2H-MoSe2 (#194) | PBE0 | a: 3.280 angstrom | lattice parameter c: 14.578 angstrom; vs experiment: a = 3.29, c = 12.9 Å (hexagonal, 298 K)
PtPb (P63/mmc) | vdW-DF3-opt2 | formation energy from the elements: -0.20 eV atom⁻¹; vs experiment: formation enthalpy = -69.39 kJ/mol (high-temperature direct synthesis calorimetry)
Cs2MgGe3Se8 (#19) | optB88-vdW | V/N: 31.2 Å3/atom; vs experiment: volume = 30.95 Å³/atom (293 K, diffraction)
rock-salt EuSe | r2SCANh | Γ-point TO mode frequency: 125 cm⁻¹; vs experiment: zone-centre TO phonon = 130 cm⁻¹ (cubic, 4.2 K, Raman scattering)
AlB2-type ZrB2 | PET-OMat (a learned potential that was trained on PBE), at its own relaxed structure and not DFT's | V/N: 10.3 Å3/atom; vs experiment: volume = 10.18 Å³/atom (diffraction)
Eu3Sb4S9 (#62) | B3LYP (remark: it relaxed far from the starting structure) | a: 17.174 angstrom | b-axis lattice constant: 4.035 angstrom | lattice parameter c: 25.114 angstrom; vs experiment: a = 16.495, b = 4.031, c = 23.843 Å (diffraction, on the paper's own axes)
ceria (CeO2) (Fm-3m) | AM05 | a: 5.404 angstrom; vs experiment: a = 5.413 Å (fluorite, powder, XRD)
Cs3Nb2AsSe11 (#9) | HSE06 hybrid DFT | theoretical lowest direct bandgap: 2.10 eV